DFT results

1. Ti2NbAl3 (P-3m1): PBEsol elastic constant C33 286.5 GPa, elastic constant C44 44.58 GPa, Drude plasma energy (mean over directions) 3.449 eV, Drude plasma energy (in the basal plane) 3.242 eV, Drude plasma energy (along c) 3.829 eV, resistivity times mean free path, ρλ (mean over directions) 15.84 10⁻¹⁶ Ω m²
2. monoclinic HfPd (P2<sub>1</sub>/m): PBEsol volume 18.1 Å³/atom
3. rhombohedral Ga<sub>3</sub>Al<sub>2</sub>PAs<sub>4</sub> (R3m), -1.6% strain applied along the [11-20] axis: r2SCAN calculated smallest direct gap 1.516 eV
4. rhombohedral AgSbF<sub>6</sub> (R-3): HISS volume 19.8 Å³/atom; vs measured: AgSbF6 (Ia-3): volume 14.93 Å³/atom (diffraction)
5. tetragonal Ca<sub>2</sub>AuPd (P4/mmm): HISS+SOC calculated band gap 0.00 eV
6. trigonal MgLaCu<sub>2</sub>P<sub>2</sub> (P-3m1): LDA energy of formation -0.77 eV/atom
7. cubic Hf<sub>2</sub>MoCu (Fm-3m): PET-OMAD-S (machine-learned potential) volume 17.0 Å³/atom
8. hexagonal Sc<sub>2</sub>SbBi (P6<sub>3</sub>/mmc), at 4 gigapascals: LDA (remark: without LO-TO splitting) top optical phonon 268 cm-1
9. MgYAuCu (F-43m): PBEsol elastic constant C44 21.14 GPa, Drude plasma energy (mean over directions) 5.720 eV, resistivity times mean free path, ρλ (mean over directions) 9.948 10⁻¹⁶ Ω m², Poisson's ratio (Hill average) 0.388, longitudinal speed of sound in a polycrystal 3.736 km/s, transverse speed of sound in a polycrystal 1.596 km/s
10. rhombohedral CaPS<sub>3</sub> (R-3): SCAN mean electron mass 0.93 m_e
11. tetragonal Sr<sub>5</sub>Sb<sub>2</sub>OTe (P4/mmm), keeping the Ba<sub>5</sub>Sb<sub>2</sub>OTe lattice: PBEsol (remark: without LO-TO splitting) top optical phonon 221 cm-1
12. MgZn2SSe2 (Cm): PBEsol lowest optical phonon at the zone centre (negative if imaginary) 65.93 cm⁻¹, mean electronic relative permittivity 6.034, mean lattice thermal conductivity at 300 K 10.74 W/(m K), mean lattice thermal conductivity at 300 K with a single isotope of each element 11.14 W/(m K), long-wavelength refractive index (mean over directions) 2.456
13. WNb5C6 (P-6m2): SevenNet-l3i5 (machine-learned potential) shear modulus (Hill average) 135.4 GPa, Young's modulus (Hill average) 348.5 GPa, elastic constant C11 429.5 GPa, elastic constant C12 176.9 GPa, elastic constant C13 152.0 GPa, elastic constant C33 670.7 GPa
14. orthorhombic Sc<sub>2</sub>GeO<sub>5</sub> (Cmc2<sub>1</sub>): r2SCAN+rVV10 volume 11.9 Å³/atom; vs measured: Sc2GeO5 (C2/c): volume 12.69 Å³/atom (diffraction)
15. orthorhombic ordered Mg<sub>0.75</sub>Hg<sub>0.25</sub>O (Pmm2): MACE-MPA-0 (machine-learned potential) (remark: without LO-TO splitting) top optical phonon 553 cm-1
16. orthorhombic LaBiAl<sub>2</sub>O<sub>6</sub> (Imm2), +3% uniaxial deformation along [100], cell otherwise fixed: r2SCAN (remark: without LO-TO splitting) top optical phonon 738 cm-1
17. MgGeSnS3 (P3m1): HSEsol calculated smallest direct gap 0.768 eV
18. tetragonal MnFeCoNi (I-4m2): TASK density of states within about 0.4 eV of the Fermi level 0.614 states/eV per atom, spin polarisation near the Fermi level -59.68 %, largest spin moment on one atom 3.597 μB
19. Y3Au2CuAl3 (P-62m): MACE-MPA-0 (machine-learned potential) (remark: without LO-TO splitting) top optical phonon 237 cm-1
20. orthorhombic CoGe<sub>2</sub> (Cmce), biaxially strained by +1.5% in the (001) plane: r2SCAN longest distance from Ge to its first shell of neighbours 3.020 Å, strain normal to the (001) plane -0.996 %
21. orthorhombic Zr<sub>3</sub>SiSe (Cmcm): PBEsol volume 20.1 Å³/atom
22. In2CS (P-4m2): PBE0 calculated smallest direct gap 1.849 eV
23. orthorhombic AlIn<sub>2</sub>N<sub>3</sub> (Imm2): HSE06 calculated band gap 1.61 eV
24. monoclinic BaPbS<sub>2</sub> (Pm), keeping the BaSnS<sub>2</sub> lattice: r2SCAN mean distance to the nearest neighbour 2.773 Å, mean distance from the Pb site to its 3 nearest neighbours 2.728 Å